Computed values

According to HSE06 hybrid DFT, triclinic C$_{20}$H$_{14}$S$_{2}$ (P$\bar{1}$, No. 2) has a computed band gap of 3.04 eV.
At the r2SCAN meta-GGA level, orthorhombic Sm$_{3}$Tl$_{5}$ (Cmcm, No. 63) shows a shear modulus of 25.1 GPa, a Young's modulus of 66.1 GPa, a Poisson ratio of 0.32, a density of 11.1 g/cm³, a hydrostatic bulk modulus of 59.6 GPa and a universal anisotropy index of 0.17.
According to r2SCAN+U shifted to the HSE06 gap, CoSn3(PO4)4 (Pm) has a refractive index at 589 nm (at 30° from a) of 1.83, a refractive index at 589 nm (at 30° from c) of 1.84 and a refractive index at 589 nm (along b) of 1.87.
At the r2SCAN meta-GGA level, Rb3Pr2SmO6 (C2/m) (remark: 4f levels left out) shows a computed least direct gap of 3.87 eV.
At the r2SCAN+rVV10 level, C16H12BrNO5S (P-1) shows a mean Bader charge (C) of 0.21 e, a mean Bader charge (H) of 0.10 e, a mean Bader charge (O) of -1.26 e, a mean Bader charge (N) of -1.33 e, a mean Bader charge (S) of 3.11 e and a mean Bader charge (Br) of -0.05 e.
At the r2SCAN meta-GGA level, tetragonal Ca$_{4}$Mg$_{3}$Ag (P4/mmm, No. 123) shows a wavelength (dip in reflectance) of 540 nm and a reflectance (dip in reflectance) of 52 %.
According to r2SCAN meta-GGA, VW2Mo (F-43m) has a colour CIELAB (L*) of 80, a colour CIELAB (a*) of 2, a colour CIELAB (b*) of 2 and a colour CIELAB (C*) of 2.
According to r2SCAN meta-GGA, Nb3Ni3C (Fd-3m) has a states at the Fermi level per eV per atom of its element (Nb 4d) of 1.02, a states at the Fermi level per eV per atom of its element (Ni 3d) of 0.82 and a states at the Fermi level per eV per atom of its element (C 2p) of 0.11.
At the r2SCAN+rVV10 level, MnCl6F2 (C2/m) shows a states at the Fermi level per eV per atom of its element (Mn 3d) of 0.66, a states at the Fermi level per eV per atom of its element (Cl 3p) of 0.41 and a states at the Fermi level per eV per atom of its element (F 2p) of 0.17.
According to r2SCAN meta-GGA, C36 TiCo$_{2}$ has a volume of 12.4 Å³ per atom. As measured, TiCo2 (Fd-3m) has a volume of 12.55 Å³/atom (diffraction).
At the r2SCAN shifted to the HSE06 gap level, layered lithium trititanate shows an onset of direct absorption at 1 per μm of 4.85 eV, a computed onset above band gap of 0.04 eV, an onset of direct absorption at 10 per μm of 5.11 eV, a direct absorption at 589 nm of 0.00 per μm and an efficiency of an ideal solar cell 0.5 μm thick by direct absorption of 0.0 %.
At the r2SCAN + SOC level, triclinic Rb$_{2}$KIF$_{6}$ (P$\bar{1}$, No. 2) shows a valence spin splitting of 0.00 meV, a valence spin splitting coefficient α of 0.00 eV Å, a conduction spin splitting of 0.00 meV and a conduction spin splitting coefficient α of 0.00 eV Å.